Computed values

orthorhombic LaAgGa2In in F222 was studied in r2SCAN meta-GGA, where its theoretical VBM–CBM gap equals 0.00 eV.
Within DFT-LDA, the (100) surface of InAl2NP2 in Imm2 (7.5 Å film) is found to have an ionization potential of 5.76 eV.
Within BEEF-vdW, a thin (100)-oriented layer of SrPd2P4 (slab thickness of about 10 Å, indexed in the ordered cell, P atoms nearest the surface replaced with As) is found to have a theoretical VBM–CBM gap of 0.00 eV.
tetragonal LiZn2GaSe4 in I-42m was studied in HSE06 hybrid DFT, where its hole effective mass (harmonic mean over directions) equals 0.446 m₀.
Within r2SCAN meta-GGA, the (001) surface plane of GdFeO3-type bismuth manganite (10.8 Å thick film) is found to have an ionization potential of 4.59 eV.
Within DFT-LDA, hexagonal NbVIr6 in P-6m2 (remark: doubtful: it includes the strain energy of another functional's geometry) is found to have a heat of formation of -0.55 eV per atom.
Ir substituting for Si in CdI2-type SiS2 in P-3m1 (1 in 9) was studied in r2SCAN+D3(BJ), where its total spin magnetic moment of the cell equals 1 μ_B and its maximum spin magnetic moment on a single atom equals 0.362 μ_B.
Hf substituting for Y (site 3 of 3) in Y5ScN6 in C2/m (1 in 15) was studied in HSE06 hybrid DFT (remark: doubtful: it includes the strain energy of another functional's geometry), where its substitution energy equals -0.59 eV.
La3Ag2NiGaSn2 in Amm2 was studied in r2SCAN meta-GGA, where its heat of formation equals -0.56 eV per atom.
Within DFT (PBEsol), orthorhombic UBN in Cmcm is found to have an electronic density of states near the Fermi level (within about 0.2 eV) of 1.170 states/eV per atom.
Within DFT (PBEsol), trigonal MgZnS2 in P3m1 is found to have an average high-frequency dielectric constant of 5.044, a static refractive index n(0) averaged over directions of 2.246 and a birefringence (ne − no) of -0.019.
A N(i)^{0} center in trigonal Au2Ag7InSn2 in P3m1 (48-atom supercell, elemental reference states) was studied in SevenNet-l3i5 (machine-learned potential), where its energy of formation equals 1.90 eV.
orthorhombic IrRh2Co4 in Imm2 was studied in HSE06 hybrid DFT, where its electronic density of states near the Fermi level (within about 0.4 eV) equals 0.498 states/eV per atom, its electron spin polarization in an energy window around EF equals -33.63 % and its maximum spin magnetic moment on a single atom equals 2.288 μ_B.
Within r2SCAN meta-GGA, a neutral Cs vacancy in Cs2AsBr5 in I4mm (32-atom cell) is found to have an average outward displacement of the defect's nearest neighbors of 0.043 Å and a greatest distance moved by any host atom of 0.120 Å.
tetragonal PdPtNi2Sn4 in P4mm was studied in r2SCAN meta-GGA, where its electronic density of states near the Fermi level (within about 0.4 eV) equals 0.361 states/eV per atom and its enthalpy of mixing ΔH_mix from the P4mm end members PdNiSn2 and PtNiSn2 equals 0.367 meV per atom.
A Cu(Mg) center in wolframite-type magnesium tungstate in P2/c (with 25% copper) was studied in mTASK (remark: doubtful), where its theoretical maximum gap around the Fermi energy equals 2.059 eV. As measured, undoped MgWO4 (wolframite, monoclinic, P2/c) has a band gap of 4.06 eV.
Within DFT (PBEsol), rhombohedral Ba2RhNi2 in R-3m is found to have a heat of formation of -0.12 eV per atom.
Within DFT (PBEsol), Sn3PtTe8 in P-3m1 is found to have a cell volume per atom of 28.5 Å³/atom.
Within PBEsol+DMFT, orthorhombic MoCo3 in Pmmn is found to have a largest screened d-shell local moment in the paramagnetic phase of 0.393 μ_B, a largest instantaneous d-shell magnetic moment of 1.771 μ_B and a quasiparticle mass enhancement 1/Z of 1.606.
hexagonal potassium nitride in P63/mcm was studied in rSCAN, where its electronic density of states near the Fermi level (within about 0.4 eV) equals 0.808 states/eV per atom.
Within HSE06+D3(BJ), trigonal Ta2CSeTe in P3m1 is found to have an electronic density of states near the Fermi level (within about 0.2 eV) of 0.161 states/eV per atom.
The (10-10) surface plane of beta-strontium cyanamide (5.7 Å thick film) was studied in HISS, where its ionization potential equals 4.82 eV.
The (11-20) surface plane of rhombohedral lutetium(III) telluride in R-3 (3.7 Å thick film) was studied in optB88-vdW, where its ionization potential equals 5.02 eV.
A 2D form of rhombohedral Te2Se in R3m (1 ML) was studied in DFT-LDA (remark: doubtful), where its ionization potential equals 5.78 eV.